Simulation summary

formula; space group; case; theory; remark; computed band-gap energy [eV]; expt.
wurtzite LiI; -; -; GW (G0W0@PBE); -; 6.57; LiI (P63mc): optical gap 6.12 eV (film, exciton spectrum)
2H-SiC; P63mc; pressure: 15 GPa; optB88-vdW; -; 2.38; SiC (2H, P63mc) at ambient pressure: band gap 3.2 eV
ZnMg2O3; P-3m1; uniaxial strain ε = +2% along [0001]; HSE06@PBE; -; 4.52; -
Mg4SSe3; Pm; uniaxial strain ε = -3.6% along [001]; HSE06@PBE; -; 3.64; -
Ge3Si11; R3m; +0.5% uniaxial strain along [0001]; revTPSS; -; 0.20; -
hcp Cr; -; -; WC; -; 0.00; Cr (bcc, Im-3m): band gap 0 eV (a metal, no gap)
cotunnite-type CaH2; -; +6.75% shear, axes [001] and [100]; PBE0@PBE; -; 4.77; -
V2ZrH4; I41/a; (110) plane strained biaxially by +2.4%; PBE; -; 0.00; -
Ge5SiN8; Pm; uniaxial strain ε = +2% along [001]; HSE06@PBE; -; 3.59; -
GaKGeO4; P63; -; PBEsol; -; 3.18; -
HfGeO4; P4/mmm; at the lattice parameters of HfSnO4; r2SCAN; -; 0.00; -
SnZrSe4; I-4; (110) plane strained biaxially by +3%; PBEsol; -; 0.77; -
Zr3SrBa2O9; Pmm2; -; PBEsol; -; 3.20; -
HfPt2Te6; C2/m; -; optB86b-vdW; -; 0.00; -
WZ InP; -; uniaxial strain ε = +2.4% along [0001]; GW (G0W0@LDA); -; 1.07; InP (P63mc): band gap 1.42 eV (nanostructure, 300 K, photoluminescence)
ZrSSe; C2/m; +1.5% uniaxial strain along [010], other dimensions held; HSE06@PBE; -; 1.27; unstrained ZrSSe (alloy, P-3m1): band gap 1.32 eV (optical absorption)
BeGeP2; I-42d; +3% uniaxial strain along [001]; HSE06@PBE; -; 1.45; -
B1 LiCl; -; under biaxial strain of +3% in the (111) plane, other dimensions fixed; r2SCAN; -; 6.90; unstrained LiCl (rock salt, Fm-3m): band gap 9.4 eV (mostly low-temperature values)
AlSb; F-43m; under biaxial strain of +1.6% in the (001) plane, other dimensions fixed; PBE; -; 1.16; unstrained AlSb (zincblende, F-43m): band gap 1.62 eV
Al2MgO4 spinel; Fd-3m; pressure: 10 GPa; HSE06@PBE; -; 7.56; -
BiCuOTe; P4/nmm; (100) plane strained biaxially by +2%; RPBE; -; 0.00; unstrained BiCuOTe (P4/nmm): band gap 0.4 eV (optical measurement)
spinel Ga2CoO4; -; -; PBEsol; not the ground state; 0.53; band gap 3.55 eV (spinel)
B2 ZrRu; Pm-3m; +2.4% biaxial strain in the (001) plane, other dimensions held; r2SCAN; -; 0.00; -
V2CN; P4/mmm; (110) plane strained biaxially by -0.8%; PBEsol; -; 0.00; -